crystal & symmetry & system & functional & remark & result & experiment \\
\hline
CsBaI3 & Pm-3m & - & AM05 & - & conduction-band effective mass 0.32 mₑ & - \\
ordered SnS0.5Se0.5 & Imma & - & revPBE & - & E − E(R-3m ordering) 4.450 meV per atom & - \\
TaNb4N5 & P-6m2 & +1.5% biaxial strain in the (0001) plane & revTPSS & - & density of states N(E) averaged over approximately EF ± 0.2 eV 0.101 states/eV per atom & - \\
Ni & Fm-3m & - & CHGNet 0.3.0 (machine-learned potential) & - & G_VRH 68.71 GPa; E_Hill 186.4 GPa; elastic stiffness constant C11 268.6 GPa; elastic stiffness constant C12 189.8 GPa; elastic stiffness constant C44 99.70 GPa; polycrystalline Poisson's ratio ν (Hill average) 0.356 & shear modulus = 80 GPa, Young's modulus = 200 GPa (annealed), C11 = 246.5 GPa (single crystal, 293 K, adiabatic), C12 = 147 GPa (single crystal, bulk value, ultrasonic), C44 = 125 GPa (fcc), Poisson's ratio = 0.31 (polycrystal, 295 K) \\
Cd2SnO4 & Pbam & - & GGA-PBEsol & doubtful: it includes the strain energy of another functional's geometry & formation enthalpy -1.4 eV per atom & - \\
AsPN2Cl4 & Cm & - & HSE06@PBE & - & calculated bandgap 4.3 eV & - \\
LiNa3Cl3I & R3m & under biaxial strain of +2% in the (0001) plane & GGA-PBEsol & - & hole conductivity effective mass (directional harmonic mean) 0.687 mₑ; strain-induced change in total energy 2.292 meV per atom; mean in-plane stress σ∥ (positive = tensile) 0.818 GPa & - \\
FeCoAl2As2 & R-3m & -1% biaxial strain in the (11-20) plane & GGA-PBE & - & average volume per atom 15 Å³/atom & - \\
Hf3Nb4 & Fmm2 & -0.5% uniaxial strain along [010] & PET-OMat-S (machine-learned potential) & - & strain-induced change in total energy 0.135 meV per atom; stress along the uniaxial loading direction (positive for tension) -0.425 GPa & - \\
Sc2YLaO6 & P-3m1 & - & r²SCAN & - & calculated smallest valence-to-conduction band gap at the same k-point 3.751 eV & - \\
Mn3GaN (manganese gallium nitride) & Pm-3m & under biaxial strain of +1.5% in the (001) plane & GGA-PBE & - & density of states N(E) averaged over approximately EF ± 0.2 eV 0.761 states/eV per atom; spin polarization near EF -28.28 %; largest on-site spin moment 1.096 μ_B; strain-induced change in total energy 7.306 meV per atom; mean in-plane stress σ∥ (positive = tensile) 6.876 GPa & unstrained Mn3GaN (cubic, Pm-3m): ordered moment = 2.34 μB (for Mn, 4.2 K) \\
hexagonal diamond (carbon) & - & P = 2 GPa & PBE0@PBE & - & calculated smallest valence-to-conduction band gap at the same k-point 6.997 eV & C (Fd-3m) at ambient pressure: smallest direct gap = 7.3 eV (ultraviolet reflectance with Kramers-Kronig analysis) \\
H2TaBiS6 & R3 & - & LDA & - & calculated bandgap 0.0 eV & - \\
Ba3HfTi2O9 & Amm2 & +2.4% uniaxial strain along [001], other dimensions held & r²SCAN & - & strain-induced change in total energy 4.852 meV per atom; stress along the uniaxial loading direction (positive for tension) 5.071 GPa & - \\
CrTe2 (chromium ditelluride) & - & 2D slab, uniaxial ε = +0.8% along the shortest lattice translation & GGA-PBEsol & - & density of states N(E) averaged over approximately EF ± 0.2 eV 0.627 states/eV per atom; spin polarization near EF 70.49 %; largest on-site spin moment 2.463 μ_B; strain-induced change in total energy 0.182 meV per atom; σ2D (uniaxial, tensile positive) 0.327 N/m & - \\
ordered Sc0.6In0.4N & R-3m & - & GGA-PBEsol & - & conduction-band effective mass 0.59 mₑ & - \\
SnAgCoSb & Pmn21 & - & GGA-PBEsol & - & magnetic moment 0.1 Bohr magnetons per atom & - \\
α-Si3N4 & P31c & - & GFN1-xTB (tight binding) & - & conduction-band effective mass 0.88 mₑ & Si3N4 (amorphous): electron mass = 0.5 m_e (film, approximate value) \\
ZrN (zirconium nitride) & P63/mmc & +1% uniaxial deformation along [0001], cell otherwise fixed & SevenNet-0 (machine-learned potential) & - & lowest zone-centre optic mode frequency (negative when imaginary) 83.53 cm-1 & - \\
RbCa2AsSe & I-4m2 & - & GGA-PBE & without LO-TO splitting & highest optical phonon frequency at Γ 236 cm-1 & - \\
ordered MoS0.5Se1.5 & Imm2 & under biaxial strain of +2% in the (010) plane & GFN1-xTB (tight binding) & doubtful: it relaxed to a cell whose proportions differ from the given one's by over 8% & conduction-band effective mass 0.86 mₑ & - \\
Sc3InN4 & Cmmm & +2% uniaxial strain along [001], other dimensions held & GGA-PBE & - & hole conductivity effective mass (directional harmonic mean) 0.413 mₑ; strain-induced change in total energy 5.367 meV per atom; stress along the uniaxial loading direction (positive for tension) 7.337 GPa & - \\
BeBrCl & Ima2 & - & r2SCAN+D3(BJ) & - & conduction-band effective mass 0.56 mₑ & - \\
ZnCdSSe & P3m1 & - & PBE+D3(BJ) & - & calculated smallest valence-to-conduction band gap at the same k-point 0.566 eV & Cd0.5Zn0.5S0.5Se0.5 (wurtzite, P63mc): band gap = 2.43 eV (film, 300 K, optical transmission) \\
AlCu2BC2 & P-6m2 & - & GGA-PBEsol & - & D_calc 5.279 g/cm3; mean distance to the closest neighbouring atom 1.999 Å; unit cell dimension a 3.101 Å; c 7.136 Å; average distance from the Cu site to its 18 nearest neighbors 2.720 Å & - \\
paraelectric lithium tantalate & - & - & mBJ & - & calculated bandgap 4.5 eV & LiTaO3 (R3c): band gap = 4.7 eV \\
GeBi2Te4 & - & sheet & GGA-PBEsol & doubtful & VBM depth below vacuum 5.2 eV & - \\
Lu12Fe2Pb3 & I4/mmm & - & GGA-PBE & - & largest on-site spin moment 0.860 μ_B & - \\
W2CrKO8 & C2/m & - & PBE+U & - & formation enthalpy -2.2 eV per atom & - \\
Al3P2As & I-4m2 & - & GGA-PBEsol & - & hole conductivity effective mass (directional harmonic mean) 0.305 mₑ; G_VRH 43.58 GPa; E_Hill 111.0 GPa; elastic stiffness constant C11 149.0 GPa; elastic stiffness constant C12 34.79 GPa & - \\
PdNi3Ge4 & Pm & -1.6% uniaxial strain along [100] & revPBE & - & average volume per atom 15 Å³/atom & - \\
NbC & P-6m2 & - & WC & doubtful: it includes the strain energy of another functional's geometry & formation enthalpy -0.2 eV per atom & NbC (Fm-3m): formation enthalpy = -134.9 kJ/mol (298 K) \\